Simulation summary

| compound | space group | system | experiment | functional | remark | result |
|---|---|---|---|---|---|---|
| ordered Ba0.5Sr0.5TiO3 | R3m | Cl_O defect (6-fold site), 1-in-18 replacement | - | DFT-PBEsol | - | a-axis lattice constant 5.612 Å; unit cell dimension c 13.88 Å; average nearest-neighbor distance at the 2-coordinate dopant site 2.442 Å; volumetric strain based on volume per atom 3.672 % |
| In3AsSb2 | P3m1 | (11-20) surface, 9.0 Å film | - | DFT-PBEsol | - | VBM depth below vacuum 4.69 eV |
| ordered SnS1.25Se0.75 | P3m1 | - | SnS1.25Se0.75 (alloy, P-3m1): optical gap 1.71 eV (300 K, piezoreflectance) | HSE06@PBE | - | calculated band gap 1.60 eV |
| FePdSi2 | P21 | (001)-oriented surface, d_slab = 14.0 Å | - | DFT-PBE | doubtful | surface formation energy 1.56 J m-2 |
| DyNbO4 | P2/c | - | - | DFT-PBEsol | - | volume 12.1 A^3/atom |
| RhCo | P-6m2 | - | - | MACE-MPA-0 (machine-learned potential) | - | B_0 226 GPa |
| Ga5AlSbP5 | Cm | - | - | PBE+D3(BJ) | - | hole effective mass (harmonic mean over directions) 0.185 m0 |
| GeBi2Te4 | R3m | two-dimensional structure, 1-layer | - | rVV10 | doubtful: it includes the strain energy of another functional's geometry | formation energy from the elements -0.09 eV/atom |
| Si2CGe | Cm | V_Ge^0 defect (site 2 of 3), 24 atoms/cell | - | optB88-vdW | - | N(E) within ~0.4 eV of E_F 0.138 states/eV per atom |
| Cd2MnS3 | P3m1 | Cl_S defect (next to 3 Cd and 1 Mn), 1-in-12 replacement | - | DFT-PBEsol | not the ground state; doubtful: it includes the strain energy of another functional's geometry | substitution energy 0.66 eV |
| B1 AgCl | - | (001)-oriented surface, d_slab = 16.9 Å | - | DFT-PBE | - | ⟨d_NN⟩ 2.780 Å; z_max − z_min of the slab's atomic positions 14.15 Å; shortest nearest-neighbor distance 2.745 Å |
| TiTaO4 | I-4m2 | (100)-oriented surface, d_slab = 5.9 Å | - | DFT-PBE | - | calculated band gap 0.00 eV |
| AuInAsCl | Pmn21 | (100)-oriented surface, d_slab = 6.1 Å | - | DFT-PBE | - | VBM depth below vacuum 6.41 eV |
| Al5GaAs4Sb2 | Cm | - | - | PET-OMat-S (machine-learned potential) | - | volume 25.6 A^3/atom |
| TaMnGe4 | C2/m | (100)-oriented surface, d_slab = 16.3 Å | - | DFT (LDA) | - | surface formation energy 1.28 J m-2 |
| TiSi | Cmmm | (100)-oriented surface, d_slab = 10.9 Å | - | revPBE | - | N(E) within ~0.2 eV of E_F 0.674 states/eV per atom |
| SnPbSi3CGe4 | Cm | - | - | DFT-r2SCAN | - | N(E) within ~0.4 eV of E_F 0.123 states/eV per atom |
| Cr3Si | Pm-3n | Ga_Si defect, doped with 12.5% gallium | - | DFT-PBE | - | a-axis lattice constant 4.520 Å; average nearest-neighbor distance at the 12-coordinate dopant site 2.555 Å; volumetric strain based on volume per atom 0.643 % |
| ordered Ga0.75Al0.25As | P1 | As_i^0 defect, 32-atom supercell, referenced to the pure elements | - | PET-OMat-S (machine-learned potential) | - | formation energy E_f 3.20 eV |
| body-centered cubic Mo | - | - | - | DFT-PBEsol | - | N(E) within ~0.4 eV of E_F 0.655 states/eV per atom |
| ordered PtSSe0.5Te0.5 | P3m1 | Cl_S defect (site 2 of 2), 1-in-8 replacement | - | DFT-PBE | - | N(E) within ~0.4 eV of E_F 0.333 states/eV per atom |
| ScInGa2O6 | R3 | V_Ga^0 defect (site 2 of 2), 40-atom supercell, referenced to the pure elements | - | MACE-MPA-0 (machine-learned potential) | - | formation energy E_f 7.66 eV |
| ordered W0.5Mo0.5S0.5Te1.5 | Cm | two-dimensional structure, N = 3 layers | - | vdW-DF-cx | doubtful | VBM depth below vacuum 5.21 eV |
| Ba2CaHfZr2O9 | Amm2 | - | - | DFT-PBEsol | - | average electron effective mass 0.55 m0 |
| ordered Ge0.5Si2.5N4 | Pm | V_N^0 defect (site 4 of 8), 28 atoms/cell | - | DFT (LDA) | - | calculated electronic gap between occupied and empty levels 0.000 eV |
| FePI | Pmn21 | V_P^0 defect, 24-atom supercell, referenced to the pure elements | - | DFT-PBEsol | - | formation energy E_f 2.86 eV |
| MoPt2 | Immm | (001)-oriented surface, d_slab = 16.5 Å | - | DFT-PBEsol | - | ⟨d_NN⟩ 2.696 Å; z_max − z_min of the slab's atomic positions 14.96 Å; shortest nearest-neighbor distance 2.667 Å |
| GeSc2Se2Te2 | Imm2 | (100)-oriented surface, d_slab = 8.4 Å | - | DFT (LDA) | - | conduction band minimum below the vacuum level 4.37 eV |
| monoclinic ZrO2 | P21/c | (010)-oriented surface, d_slab = 7.8 Å | bulk ZrO2 (monoclinic, P21/c): smallest direct gap 5.3 eV (electron energy loss spectroscopy) | DFT-PBEsol | - | calculated minimum vertical band gap 2.134 eV |
| rhombohedral perovskite BaTiO3 | - | - | BaTiO3 (tetragonal, P4mm): band gap 3.3 eV | DFT-PBEsol | - | calculated band gap 2.33 eV |
| ordered Ge0.75Si1.25C | Pm | - | - | DFT-r2SCAN | - | volume 13.6 A^3/atom |
| rutile MnF2 | P42/mnm | Fe_Mn defect, 1-in-8 replacement | - | PBEsol+U | - | total magnetization of the cell 1 Bohr magnetons; largest atomic spin magnetic moment 4.682 Bohr magnetons |